SmCoB5O10 (P21/c): calculated and measured properties

Volume. Calculations give 9.07 Å³/atom with r2SCAN+U. Experiment gives 9.06 Å³/atom (diffraction).